Computed values

Experiment gives CaCO3 (R-3c) a volume of 12.27 Å³/atom (diffraction). With DFT (r2SCAN), we obtain for CaCO3 (space group P6322) a volume of 12.4 Å³ per atom.

Calculations on Ga<sub>5</sub>Ni<sub>7</sub>Nb<sub>2</sub> (space group P-3m1) with PBEsol, Reuss's bound at 300 K yield a Reuss bulk modulus at 300 K by PBEsol of 178.8 GPa.

Calculations on cubic SrMoO3 (space group Pm-3m) with r2SCAN, for the best-conducting or the mean polarisation yield an energy of the lowest plasmon for the best-conducting or the mean polarisation of 2.52 eV.

In the lab, In2Zn3O6 (lamellar, wurtzite-type ZnO slabs interspersed with InO3 lamella, R-3m) shows a band gap of 2.6 eV. With evGW0 from r2SCAN, we obtain for In<sub>2</sub>Zn<sub>3</sub>O<sub>6</sub> (space group R3m) a least direct gap by evGW0 of 2.81 eV.

Calculations on CuBiO<sub>2</sub> (space group P2<sub>1</sub>/m) with DFT-PBEsol (remark: without LO-TO splitting) yield a top optical phonon of 632 cm⁻¹.

With DFT (r2SCAN), we obtain for MgRuAl2 (space group P4/mmm) an energy of formation of -0.42 eV per atom.

With r2SCAN+rVV10, we obtain for Ba<sub>3</sub>HBr<sub>5</sub> (space group Amm2) a largest coupling of a longitudinal thickness vibration of 6.0 %, a largest longitudinal piezoelectric strain coefficient of 15.0 pC/N, a largest longitudinal piezoelectric stress coefficient of 0.56 C/m², a largest longitudinal piezoelectric voltage coefficient of 149.7 mV m/N, a hydrostatic piezoelectric coefficient of 8.2 pC/N and a largest piezoelectric shear coefficient of 31.3 pC/N.

With r2SCAN+rVV10, we obtain for Ag<sub>2</sub>KPS<sub>4</sub> (space group I-42m) a density of 3.89 g/cm³, an energy above competing phases of -22 meV/atom and a cohesive energy of 3.48 eV/atom.

Calculations on AlSbSe3 (space group Cmc21) with r2SCAN+rVV10, averaged at 300 K yield a mean hole mass of 1.02 mₑ.

Calculations on In<sub>2</sub>Ca (space group P6<sub>3</sub>/mmc) with DFT (r2SCAN) yield a phonon-limited resistivity at 300 K along the best direction of 26.11 μΩ cm, a ratio of the highest to the lowest resistivity by direction of 2.19, a phonon-limited resistivity at 77 K by Ziman's formula in r2SCAN of 6.16 μΩ cm, a rise of the phonon-limited resistivity with temperature at 300 K in r2SCAN of 0.349 % per K, a Drude lifetime of the electrons at 300 K in r2SCAN of 37.2 fs and a plasma energy in r2SCAN of 2.03 eV.

Calculations on PtGeS (space group P2<sub>1</sub>3) with r2SCAN+rVV10 yield a net moment of 0.00 μB per atom.

With DFT-PBEsol, we obtain for ZrMg<sub>6</sub>CaB<sub>4</sub> (space group P3m1) a density of 2.66 g/cm³ and a states at Fermi level of 0.32 per eV per atom.

Calculations on GaSiAsP<sub>2</sub> (space group Pnma) with DFT (r2SCAN) yield a net moment of 0.00 μB per atom.

With DFT (r2SCAN), we obtain for Zn2PF (space group P21) an electronic permittivity by r2SCAN of 6.77.

With r2SCAN+rVV10, we obtain for CsSi<sub>4</sub>Se<sub>10</sub>H<sub>3</sub> (space group P1) a shear modulus of 6.6 GPa and a Young's modulus of 16.5 GPa.

With DFT (r2SCAN), we obtain for Ni<sub>3</sub>ZrH<sub>4</sub> (space group P-43m) an energy of formation of -0.18 eV per atom.